monoclinic KH2PO3S (Cm) was studied in PBEsol, where its volume equals 14.1 A^3/atom. When it is measured, the volume is 14.40 Å³/atom (293 K, diffraction).
Na2HCl (R-3m) was studied in GW (G0W0@PBE), where its calculated band gap equals 6.52 eV.
Within r²SCAN, cubic WSe3 (Pm-3m) is found to have a volume of 29.6 A^3/atom.
orthorhombic Cd3PBi (Cmme) (1 GPa) was studied in PW91 (remark: doubtful), where its N(E) within ~0.2 eV of EF equals 0.324 states/eV per atom.
cubic PbTlI3 (Pm-3m) was studied in r²SCAN, where its heat of formation equals -0.75 eV atom⁻¹.
orthorhombic NiPdGe2 (Pmn21) (uniaxial strain ∥ [001]: +0.5%) was studied in PBE, where its lattice parameter a equals 3.557 Å, its lattice parameter b equals 5.613 Å, its lattice parameter c equals 6.115 Å, its calculated density equals 8.441 g cm⁻³, its average nearest-neighbor distance equals 2.440 Å and its minimum first-shell coordination distance d_min of Ni equals 2.450 Å.
Within PBE, rhombohedral NdNaS2 (R-3m) (biaxially strained by +1% in the (0001) plane) is found to have a maximum atom-resolved spin moment of 3.022 μ_B, a strain-induced change in total energy of 1.478 meV per atom and an avg. in-plane stress (+ = tension) of 0.958 GPa.
hexagonal Nb2SrBa3O9 (P63/mmc) (uniaxial strain ∥ [1-100]: +0.75%) was studied in PBEsol, where its lattice parameter a equals 6.018 Å, its lattice parameter c equals 15.83 Å, its calculated density equals 5.574 g cm⁻³, its average nearest-neighbor distance equals 2.152 Å, its minimum first-shell coordination distance d_min of O equals 1.875 Å and its longest O–X distance (X = first-shell neighbor) equals 2.158 Å. Experimentally, unstrained Nb2SrBa3O9 (P63/mmc) has a = 6.064, c = 15.38 Å (diffraction).